First-principles data

1. HAlSe2 (space group Cm): HSE06 atomic volume 20 Å3/atom
2. Ga3Al2N4P (space group R3m), (10-10) biaxial strain, ε = +0.5%: HSE06 atomic volume 13 Å3/atom
3. HgCd2S2Se (space group Imm2): MS-PBEl atomic volume 27 Å3/atom
4. Ca3SrTaNbO9 (space group P3m1): r2SCAN atomic volume 15 Å3/atom
5. Ta2Ti4C3N3 (space group P3m1): PBEsol atomic volume 10 Å3/atom
6. LiO (dilithium peroxide) (space group P4_2/mnm), 5 GPa: PBEsol atomic volume 9 Å3/atom; vs observed: LiO (P63/mmc) at ambient pressure: volume 8.37 Å³/atom (diffraction)
7. LiMgBN2 (space group I-4m2): SevenNet-0 (machine-learned potential) atomic volume 13 Å3/atom
8. Sc3Al (space group Pm-3m): TPSS atomic volume 21 Å3/atom
9. CuAlW2O8 (space group C2/c): HSE06 atomic volume 11 Å3/atom
10. Nb6TaAl (space group Cmmm): r2SCAN atomic volume 18 Å3/atom
11. Tl2In3Cl2Br3 (space group Cm): optB88-vdW atomic volume 36 Å3/atom
12. Ba2SH2 (space group I4/mmm): PET-OMat-S+D3(BJ) (machine-learned potential) atomic volume 22 Å3/atom
13. Cd2Zn3Se2Te3 (space group R3m): Stillinger-Weber (force field) atomic volume 28 Å3/atom
14. NiCuSb2 (space group P-3m1), (11-20) biaxial strain, ε = -2%: HSE06 atomic volume 18 Å3/atom; vs observed: unstrained NiCuSb2 (P-3m1): volume 18.26 Å³/atom (diffraction)
15. ordered Sc0.5In0.5N (space group R-3m), 6 GPa: r2SCAN atomic volume 12 Å3/atom
16. Ca2P (space group R-3m): r²SCAN+D3(BJ) atomic volume 34 Å3/atom